tetragonal TaPd (No. 129), biaxial ε∥ = +1.5%, (001) plane; EAM (force field) (remark: without LO-TO splitting); highest zone-center phonon: 160 cm-1
tetragonal Ba2MnZn2As2O2 (No. 139), biaxial ε∥ = +0.5%, (001) plane; r2SCAN meta-GGA; volume: 19.4 Å³/atom
Ga2Al2N3As (Cmm2); DFT (PBEsol) (remark: without LO-TO splitting); highest zone-center phonon: 571 cm-1
B1 zinc(II) selenide; RPA@r2SCAN; formation energy: -0.59 eV/atom [experiment: ZnSe (cubic, F-43m): formation enthalpy = -168 kJ/mol, or -0.871 eV/atom]
Cs2Rb2Au2HCl (P2/m); HISS; longitudinal speed of sound in a polycrystal: 2.003 km/s; transverse speed of sound in a polycrystal: 1.118 km/s; elastic Debye temperature: 107.4 K
trigonal MgZn3Se3Te (No. 156); DFT-LDA; hole mass (harmonic mean over directions): 0.234 m_e
monoclinic Ti2TaCu3 (No. 10); MS1; density of states within about 0.2 eV of the Fermi level: 0.956 states/eV per atom
tetragonal Sr2ZrTiN4 (No. 99); TASK; hole mass (harmonic mean over directions): 0.612 m_e
Fr2LuInI6 (Fm-3m); DFT (PBEsol); mean electronic relative permittivity: 4.492; long-wavelength refractive index (mean over directions): 2.119; birefringence (extraordinary less ordinary index): 0.000
trigonal Ta5WCN5 (No. 156); DFT (PBEsol) (remark: without LO-TO splitting); highest zone-center phonon: 702 cm-1
CoPdGe4 (R-3m), -3% biaxial strain in the (0001) plane; r2SCAN meta-GGA; strain normal to the (0001) plane: 5.085 %
orthorhombic AgAu2Cu5 (No. 65); r2SCAN meta-GGA; formation energy: -0.01 eV/atom
cubic Sr6AlFeO2 (No. 225), uniaxially strained by -1% along [111]; DFT-LDA; density of states within about 0.2 eV of the Fermi level: 1.237 states/eV per atom; spin polarisation near the Fermi level: -53.69 %; largest spin moment on one atom: 2.776 μB
monoclinic InGa2Al3As4Sb2 (No. 8); DFT (PBEsol); longitudinal speed of sound in a polycrystal: 4.674 km/s; transverse speed of sound in a polycrystal: 2.615 km/s; elastic Debye temperature: 294.2 K
tetragonal MoPd3 (No. 139); DFT (PBEsol); density: 11.88 g/cm³; mean distance to the nearest neighbour: 2.706 Å; lattice constant a: 3.827 Å; lattice constant c: 7.926 Å; mean distance from the Pd site to its 12 nearest neighbours: 2.738 Å
Nb3Mo3RuRh (Pmm2); DFT (PBEsol); density of states within about 0.2 eV of the Fermi level: 1.012 states/eV per atom; shear modulus (Hill average): 94.41 GPa; Young's modulus (Hill average): 251.9 GPa; Poisson's ratio (Hill average): 0.334; longitudinal speed of sound in a polycrystal: 6.109 km/s; transverse speed of sound in a polycrystal: 3.050 km/s
rhombohedral Sc2SnSe (No. 166); DFT (PBEsol); density of states within about 0.2 eV of the Fermi level: 0.705 states/eV per atom; mean Fermi velocity: 3.146 10⁵ m/s; Drude plasma energy (mean over directions): 3.237 eV; Drude plasma energy (in the basal plane): 3.526 eV; Drude plasma energy (along c): 2.564 eV; resistivity times mean free path, ρλ (mean over directions): 17.84 10⁻¹⁶ Ω m²
ZnO (R3m); HSE06 hybrid DFT; calculated smallest direct gap: 2.440 eV [experiment: ZnO (P63mc): band gap = 3.37 eV (powder, 10 K, photoluminescence)]
SnSTe (C2/m); HSE06 hybrid DFT; density of states within about 0.2 eV of the Fermi level: 0.115 states/eV per atom
rhombohedral Ga4Al3Sb7 (No. 160); PET-OMAD-S (machine-learned potential) (remark: without LO-TO splitting); highest zone-center phonon: 325 cm-1
Mn2Ge (P63/mmc); DFT (PBEsol); magnetic moment: 1.35 μB/atom
monoclinic Al2Si2O7 (No. 12); DFT (PBEsol); electron effective mass: 0.41 m_e
ZrCuInAl (Pmmm); DFT-LDA; volume: 17.0 Å³/atom
monoclinic Ba4PI4Br (No. 12), biaxial ε∥ = +0.8%, (100) plane; r2SCAN meta-GGA; energy relative to the unstrained cell: 0.707 meV/atom; mean in-plane stress, positive in tension: 0.301 GPa
trigonal scandium oxysulphide (No. 164); AM05; calculated band gap: 1.96 eV
rhombohedral Cd3Zn2S3Se2 (No. 160); DD-r2SCANH; calculated smallest direct gap: 2.612 eV
monoclinic TlGaCl2F4 (No. 12); BLYP; formation energy: -1.74 eV/atom
cubic Mg4CoPt3Sb4 (No. 215); HSE06 hybrid DFT; density of states within about 0.4 eV of the Fermi level: 0.365 states/eV per atom; shear modulus (Hill average): 44.38 GPa; Young's modulus (Hill average): 116.5 GPa; highest zone-centre vibration of the computed cell: 274.6 cm⁻¹; energy of mixing from MgCoSb and MgPtSb in the F-43m structure: -13.89 meV/atom; Poisson's ratio (Hill average): 0.312
tetragonal Zr2TiAu (No. 123), (100) plane strained biaxially by +1.6%, remaining dimensions unchanged; r2SCAN meta-GGA (remark: without LO-TO splitting); highest zone-center phonon: 223 cm-1
trigonal Ge5C (No. 164); r2SCAN+rVV10; volume: 19.0 Å³/atom
tetragonal In4PAsSb2 (No. 121); r2SCAN meta-GGA; volume: 31.0 Å³/atom
RuAlCl6 (R-3m), -1% uniaxial strain along [0001]; rVV10 (remark: not the ground state); magnetic moment: 0.00 μB/atom